- VTa2C (P63/mmc), keeping the Ta2AlC lattice: DFT-PBEsol calculated band-gap energy 0.00 eV
- ordered Sr0.5Ca0.5YAu2Zn2 (C2/m), -1.2% equibiaxial strain in (001): HISS calculated band-gap energy 0.00 eV
- Cu2ScLa (Fm-3m): DFT (LDA) calculated band-gap energy 0.00 eV
- ordered SbSi0.75Ge0.25S (I-42m): rVV10 calculated band-gap energy 0.00 eV
- CoScHf (Ima2): HSE12s calculated band-gap energy 0.00 eV
- NaCl-type rubidium hydride: evGW0@r2SCAN calculated band-gap energy 5.73 eV; vs lab value: band gap 4.91 eV (powder, optical transmission)
- Cu2O (Pn-3m): rSCAN calculated band-gap energy 0.76 eV; vs lab value: band gap 2.2 eV (direct)
- ZrS2 (P21/m): DFT-r2SCAN calculated band-gap energy 1.34 eV; vs lab value: ZrS2 (phase not stated): band gap 1.68 eV (indirect)
- ordered AlP0.5As0.5 (P-4m2), 1 GPa: HSE12s calculated band-gap energy 1.87 eV
- wolframite-type magnesium tungstate, under biaxial strain of +1.6% in the (001) plane, other dimensions fixed: DD-r2SCANH calculated band-gap energy 5.84 eV; vs lab value: unstrained MgWO4 (wolframite, P2/c): band gap 4.06 eV (direct, optical absorption)
- Ag2GeSeTe (P21/m): revM06 calculated band-gap energy 1.67 eV
- CaAlLaGa (F-43m): DFT-HSE06 calculated band-gap energy 0.00 eV
- Sr2TlInCl6 (R3): DSH calculated band-gap energy 5.96 eV
- CuGdO2 (R-3m): DFT-HSE06 (remark: doubtful: the k-points may have missed a band edge, or a crossing of bands) calculated band-gap energy 3.91 eV
- HfVSi2O7 (C2): HISS calculated band-gap energy 4.46 eV
- HfNbCS (P-6m2): DFT-PBEsol calculated band-gap energy 0.00 eV
- Ge2Si (I-4m2): DFT-r2SCAN calculated band-gap energy 0.71 eV
- PtMo2Nb (Ama2): DFT-HSE06 calculated band-gap energy 0.00 eV
- InNaRb2F6 (Fm-3m): DFT-HSE06 calculated band-gap energy 7.69 eV
- CaCs2S2 (Ibam): DFT-r2SCAN calculated band-gap energy 3.08 eV
- V3W2 (Fmmm), keeping the Ta2V3 lattice: DFT-HSE06 calculated band-gap energy 0.00 eV
- BaLiSb (P4/nmm): DFT-HSE06 calculated band-gap energy 0.78 eV
- CdLaLuSiO6 (R3): DFT-HSE06 calculated band-gap energy 5.05 eV
- SnHf2STeSe4 (P1): HSE06+D3(BJ) calculated band-gap energy 0.00 eV
- 1T-hafnium disulfide, 3 GPa: LMBJ calculated band-gap energy 1.46 eV; vs lab value: HfS2 (1T, CdI2-type, P-3m1) at ambient pressure: band gap 1.99 eV (300 K, optical absorption)
- ZnPtZr (Cmcm): r2SCAN+D3(BJ)+SOC calculated band-gap energy 0.00 eV
- InAt3 (C2/m): B1WC calculated band-gap energy 1.61 eV
- ordered InAs0.8P0.2 (Imm2): r2SCAN+D3(BJ) calculated band-gap energy 0.32 eV
- Al4Mn (Im-3m): DFT-r2SCAN calculated band-gap energy 0.00 eV
- NaTaSe2 (P-6m2): SCAN calculated band-gap energy 0.55 eV
- Hg2ZnSe3 (P3m1), at 8 GPa: HSEsol calculated band-gap energy 0.53 eV
- ordered In0.75Al0.25P0.25As0.75 (Cm): PBE0 calculated band-gap energy 1.65 eV